copper thiochromite (P2/m, no. 10) by MACE-MPA-0 (machine-learned potential) -> V/N 17 Å^3/atom [observed: CuCr2S4 (Fd-3m): volume 16.88 Å³/atom (diffraction)]
ordered In0.5Ga0.25Al0.25Sb (Cm, no. 8), (001)-plane biaxial strain: +3% by MACE-MPA-0 (machine-learned potential) -> V/N 34 Å^3/atom
FePTe3, two-dimensional (2D) nanosheet, uniaxial strain εyy = +4%, y in-plane and ⊥ shortest lattice vector by DFT (LDA) -> conduction band minimum below the vacuum level 4.9 eV
ordered Ge0.5Si0.5O2 (C2, no. 5), (001)-plane biaxial strain: +3% by DFT-PBE -> length of lattice vector a 5.324 angstrom, b 9.066 angstrom, c 8.473 angstrom, density ρ 2.677 g/cm3, mean NN distance 1.666 angstrom, d_min(Ge–first shell) 1.757 angstrom
LuNbSe6 (Pm) by DFT-PBEsol (remark: doubtful: it includes the strain energy of another functional's geometry) -> E_form -0.9 eV atom⁻¹
ordered Mg0.75Hg0.25F2 (C2/m, no. 12) by DFT-PBEsol -> minimum optical phonon frequency ω_min at the Γ point (imaginary modes negative) 58.49 cm^-1
t-zirconium oxide, uniaxial strain ε = +1.2% along [110] by DFT-r2SCAN -> electron effective mass m* 0.82 m_e
rock salt cadmium(II) telluride (Fm-3m, no. 225) by PET-OMAD-S (machine-learned potential) -> V/N 27 Å^3/atom [observed: CdTe (F-43m): volume 34.01 Å³/atom (diffraction)]